C6H11N3O6 (P-1): theory against experiment

### Volume
| source | value | notes |
|---|---|---|
| r2SCAN+rVV10 | 8.66 Å³/atom | calculated |
| expt. | 9.32 Å³/atom | 173 K, diffraction |